Calculated properties

Task: estimate the r2SCAN+rVV10 result for monoclinic C7H3N2O6Rb [C2/c].
Answer: volume 12.0 Å³/atom
Experiment gives it a volume of 12.74 Å³/atom (293 K, diffraction).

Q: What does r²SCAN give for orthorhombic BaMgH3F [Cmcm]?
A: The volume is 13.4 Å³/atom.

Task: estimate the r²SCAN result for tetragonal RhPd2Cu5 [I4/mmm].
Answer: volume 12.7 Å³/atom

Task: estimate the r²SCAN result for Ti2Pd2Cu2InGa [P-4m2].
Answer: volume 14.9 Å³/atom